| crystal | symmetry | case | theory | remark | result | measured |
|---|---|---|---|---|---|---|
| orthorhombic Cu2SnS3 | No. 71 | - | HSE06 | - | computed E_gap 0.00 eV | - |
| tetragonal Cu3AlS4 | No. 121 | - | MACE-MPA-0 (machine-learned potential) | - | cell volume per atom 18.4 Å³/atom | - |
| Pd7Cu | I4/mmm | - | PBEsol | - | lowest q = 0 optical phonon frequency ν_opt (minus sign if imaginary) 104.0 cm^-1 | - |
| rhombohedral K4CdAs2 | No. 166 | - | HSE06 | - | CBM effective mass 0.25 m_e | - |
| orthorhombic TaFeIrNi | No. 47 | - | LDA | - | lowest q = 0 optical phonon frequency ν_opt (minus sign if imaginary) 131.8 cm^-1 | - |
| delafossite CuAlO2 | No. 166 | +1% uniaxial strain parallel to [0001] | PBEsol | - | cell volume per atom 10.1 Å³/atom | unstrained CuAlO2 (R-3m): volume 10.04 Å³/atom (diffraction) |
| rhombohedral MgZn6S6Se | No. 160 | biaxially strained by +1% in the (0001) plane | PBEsol | - | CBM effective mass 0.16 m_e | - |
| Pt5Ni3 | I-4m2 | - | MACE-MPA-0 (machine-learned potential) | - | elastic stiffness coefficient c44 91.64 GPa; Hill-averaged Poisson ratio 0.354; polycrystalline longitudinal sound velocity 4.427 km/s; aggregate shear-wave velocity VS 2.103 km/s; θD from elastic constants 291.5 K | - |
| tetragonal Pb2B2SiO7 | No. 113 | - | SCAN | - | computed E_gap 3.22 eV | - |
| IrNiSi | P4/nmm | - | r2SCAN+rVV10 | - | electronic DOS in a window of about ±0.2 eV centered on the Fermi energy 0.772 states/eV per atom | - |
| GeBiSe | C2/m | - | r2SCAN+D3(BJ) | - | average distance from the Bi site to its 3 nearest neighbors 2.849 Å | - |
| In3Sc2P5 | R-3m | - | vdW-DF-cx | doubtful: it includes the strain energy of another functional's geometry | formation energy -0.55 eV/atom | - |
| MgZnSnAl2 | I4mm | - | PBEsol | - | electronic DOS in a window of about ±0.2 eV centered on the Fermi energy 0.385 states/eV per atom | - |
| post-perovskite MgSiO3 | - | pressure: 3 GPa | r2SCAN | - | optical transition energy (median) 14.60 eV | - |
| tetragonal Zr5S4 | No. 87 | pressure: 20 GPa | r2SCAN | - | a-axis length 9.590 Å; c 3.399 Å; density 6.208 g/cm³; mean NN distance 2.570 Å; distance from sulfur to the closest atom in its first coordination shell 2.552 Å; longest S–neighbour distance in the first coordination sphere 2.708 Å | - |
| PbCu3InS4 | Ama2 | - | r2SCANh | - | absorption edge at α = 10 μm⁻¹ 2.373 eV; optical reflectance for 589 nm light 31.55 %; RI at 589 nm 3.545; absorption index k at 589 nm 0.243; RI at 193 nm 2.357; absorption index k at 193 nm 2.007 | - |